Calculated properties

Crystal & Space group & System & experiment & Method & Remark & Result \\
\hline
ordered Mg$_{0.5}$Zn$_{0.5}$O & Pmn2$_1$ & (001) biaxial strain, ε = -0.8% & - & DFT (PBE) & - & lattice constant a 3.275 Å; lattice constant b 5.628 Å; lattice constant c 5.283 Å; density 4.149 g/cm³; mean distance to the nearest neighbour 1.983 Å; shortest distance from Mg to its first shell of neighbours 1.978 Å \\
NbZn$_2$ & Fd-3m & - & - & SevenNet-l3i5 (machine-learned potential) & - & bulk modulus 147 GPa \\
ZrVS$_4$ & P-3m1 & (0001) biaxial strain, ε = +1% & - & r2SCAN meta-GGA & doubtful & density of states within about 0.2 eV of the Fermi level 0.303 states/eV per atom; spin polarisation near the Fermi level 85.44 % \\
ordered NbGe$_{0.5}$Sn$_{0.5}$ & P3m1 & - & - & DFT (PBE) & - & volume 20.8 Å³/atom \\
Mo6SbS8 & R-3 & - & - & r2SCAN meta-GGA & - & volume 18.5 Å³/atom \\
Eu5Al2Sb6 & Pbam & - & - & PBE+U & - & formation energy -0.81 eV/atom \\
tantalum monocarbide & P6$_3$mc & - & - & PET-OMAD-S (machine-learned potential) & - & lowest optical phonon at the zone centre (negative if imaginary) 47.83 cm⁻¹ \\
3R-molybdenum(IV) sulfide & R3m & (0001) biaxial strain, ε = +0.75% & unstrained MoS2 (P63/mmc): highest zone-centre phonon = 470 cm⁻¹ (300 K, infrared reflectivity) & DFT-LDA & without LO-TO splitting & highest zone-center phonon 467 cm-1 \\
Co2OS & P-4m2 & spins ferromagnetic & - & HSE06 hybrid DFT & - & magnetic moment 0.50 μB/atom \\
Cd$_3$SSe$_2$ & I-4m2 & - & - & optB88-vdW & - & formation energy -0.67 eV/atom \\
Na$_2$TaNbO$_6$ & P4/m & - & - & r2SCAN meta-GGA & - & electron effective mass 0.45 m_e \\
B$_8$NAs$_4$Sb$_3$ & P3m1 & - & - & PET-OMAD-S (machine-learned potential) & - & volume 14.3 Å³/atom \\
InBN$_2$ & R-3m & - & - & DFT (PBE) & doubtful: the cell is unstable against strain in DFT & elastic constant C11 -6191 GPa; elastic constant C12 6718 GPa; elastic constant C13 112.6 GPa; elastic constant C33 455.9 GPa; elastic constant C44 -81.89 GPa \\
PbSb2O6-type strontium metaantimonate & P-31m & (0001) biaxial strain, ε = -1.5% & unstrained SrSb2O6 (P-31m): a = 5.272, c = 5.366 Å (294 K, diffraction) & DFT (PBE) & - & lattice constant a 5.273 Å; lattice constant c 5.541 Å; density 5.316 g/cm³; mean distance to the nearest neighbour 2.072 Å; shortest distance from Sr to its first shell of neighbours 2.564 Å; longest distance from Sr to its first shell of neighbours 2.564 Å \\
AgScO2 & I41/amd & - & - & GW (G₀W₀@PBEsol) & - & calculated smallest direct gap 2.962 eV \\
WVTe$_4$ & - & freestanding sheet, at the lattice parameters of WMoTe$_4$ & - & BLYP & - & magnetic moment 0.09 μB/atom \\